Task: estimate the r²SCAN result for C5Cs9Pd5(11-20) surface in R-3.
Answer: surface energy 0.24 J m-2

When TiTe2 (hexagonal, P-3m1) is measured, the density is 6.34 g/cm³.
Task: estimate the r2SCAN+D4 result for TiTe2 in R3m.
Answer: density 5.94 g cm⁻³ and electronic DOS g(E_F) 0.302 per eV per atom

Q: What does r2SCAN+U give for Fe2TiO5 in Cmcm?
A: The bulk elastic modulus is 189 GPa.

In the lab, BiInO3 (Pnma) shows a volume of 13.99 Å³/atom (diffraction).
Q: What does r2SCAN+rVV10 give for BiInO3 in Pnma?
A: The volume is 13.6 Å^3/atom.

Task: estimate the r²SCAN result for GaIr2 in Pmm2 (NM calculation).
Answer: density 17.85 g cm⁻³, crystal binding energy relative to isolated atoms 5.95 eV/atom and electronic DOS g(E_F) 0.463 per eV per atom

Q: What does RPBE give for InNTi2 MAX phase(10-10) surface (slab: large)?
A: The RPBE adsorption energy of CO is -1.14 eV.

Q: What does r²SCAN give for TiVGaGeC in Pnma?
A: The ΔH_f is -0.57 eV/atom.

Task: estimate the r²SCAN result for BCRe2 in P-6m2.
Answer: density 16.04 g cm⁻³, energy relative to the most stable decomposition products 79 meV per atom, crystal binding energy relative to isolated atoms 7.36 eV/atom and electronic DOS g(E_F) 0.33 per eV per atom

Q: What does r2SCAN+rVV10 give for W2TeSe2S in P3m1?
A: The ΔH_f is -0.52 eV/atom.

Task: estimate the r²SCAN result for K2ZrO2(O2) in P-1 (no spin).
Answer: theoretical bandgap energy 3.93 eV

Task: estimate the r²SCAN result for Co7Ga16Sc in P1.
Answer: ΔH_f -0.17 eV/atom

Task: estimate the r2SCAN+rVV10 result for AgBr3Cs2 in Pnma.
Answer: G 7 GPa and modulus of elasticity in tension 18 GPa

Q: What does r2SCANh give for AgAs7BiCu23S32 in P-42m?
A: The total magnetic moment per atom is 0.00 μB per atom.

Task: estimate the r²SCAN result for AlCoO3 in R-3 (NM calculation).
Answer: theoretical bandgap energy 2.15 eV

Task: estimate the r2SCAN+U result for Y3TiO6 in R-3.
Answer: density 4.93 g cm⁻³ and energy relative to the most stable decomposition products 9 meV per atom

Q: What does r²SCAN give for the (120) surface of TaNbB2 in Pmn21?
A: The work function is 4.31 eV.

Task: estimate the r²SCAN result for C14Ta13Zn in R-3.
Answer: density 13.82 g cm⁻³, energy relative to the most stable decomposition products 74 meV per atom, crystal binding energy relative to isolated atoms 8.12 eV/atom and electronic DOS g(E_F) 0.26 per eV per atom

Task: estimate the r2SCAN+rVV10 result for In2Li2Mg5O9 in C2/m.
Answer: density 4.77 g cm⁻³, energy relative to the most stable decomposition products 21 meV per atom and crystal binding energy relative to isolated atoms 4.95 eV/atom

Task: estimate the r²SCAN result for Pt3Ta19Zn8(111) surface in Cm.
Answer: surface energy 2.45 J m-2

Task: estimate the HSE06 result for BCdInO4 in Pnma.
Answer: theoretical lowest direct bandgap 3.48 eV and theoretical E_g^SOC 3.48 eV

Q: What does the study of adsorption in BEEF-vdW (on RPBE's structures) give for the (10-10) surface of Ir3PtSn4 in P63/mmc (slab: large)?
A: The Bayesian error estimate σ for the adsorption energy of hydrogen (BEEF-vdW) is 0.08 eV, the Bayesian error estimate σ for the adsorption energy of sulfur (BEEF-vdW) is 0.13 eV and the spread of the difference between the H* and S* binding energies across the BEEF-vdW ensemble is 0.11 eV.

Task: estimate the r²SCAN result for Sr2C3 in C2/m.
Answer: volume 17.4 Å^3/atom

Task: estimate the r²SCAN result for NbO4Sc in C2/m.
Answer: bulk elastic modulus 166 GPa

Task: estimate the HSE06 result for Cd2GeP4Si in I-4.
Answer: theoretical bandgap energy 2.08 eV

Q: What does r²SCAN give for Be3H16Mg4Zn in Pm?
A: The energy gain upon hole self-trapping is 0.55 eV and the hole polaron level above the VBM is 3.78 eV.

Task: estimate the r2SCANh result for lead-tin yellow type I (O4Pb2Sn) in P4_2/mbc.
Answer: ΔH_f -1.52 eV/atom

Task: estimate the r²SCAN result for Ca3MgGa8O16 in Pm.
Answer: total magnetic moment per atom 0.00 μB per atom

Q: What does HSE06 give for Mg3Be8Al6Si2N16 in P-3m1?
A: The theoretical bandgap energy is 4.19 eV.

Task: estimate the r²SCAN result for VMo7Ge4Si12 in P4/mmm.
Answer: total magnetic moment per atom 0.00 μB per atom

Task: estimate the r2SCAN+U result for CoHfMgO4 in P4_122.
Answer: total magnetic moment per atom 0.00 μB per atom

In experiments on Fe2Sc (Fd-3m), the volume is 14.53 Å³/atom (diffraction).
Task: estimate the r²SCAN result for cubic Laves phase Fe2Sc.
Answer: volume 14.5 Å^3/atom

Q: What does r²SCAN give for Ag2O3Si in C2/c?
A: The ΔH_f is -1.57 eV/atom.